DFT results

formula & symmetry & system & method & result & measured \\
\hline
SiO2 & P6322 & Zn substituting for Si, 1 in 12 & HSE06 hybrid DFT & calculated largest energy gap near the Fermi level 5.328 eV; calculated HOMO-LUMO gap 1.049 eV; net μ_spin per cell 2 μB; maximum local spin moment 0.486 μB & SiO2 (P3221): optical gap 8.5 eV (the onset of absorption, not the exciton's peak, at 80 K, by optical absorption, on a single crystal) \\
Zr8CO3 & C2/m & neutral Zr vacancy (site 3 of 3), 36-atom cell & r2SCAN meta-GGA & mean density of states in a window of roughly ±0.4 eV centred on EF 0.599 states/eV per atom & - \\
MnCo₅Ga₂ & I4/mmm & - & r2SCAN meta-GGA & mean density of states in a window of roughly ±0.2 eV centred on EF 0.321 states/eV per atom; spin polarization near the Fermi level 23.13 %; GH 95.81 GPa; modulus of elasticity (Hill average) 245.9 GPa; elastic stiffness constant C11 344.9 GPa; elastic stiffness constant C12 74.92 GPa & - \\
RuRh₂Pt(100) & I-4m2 & 7.6 Å film & DFT (PBEsol) & E_vac − EF 5.33 eV & - \\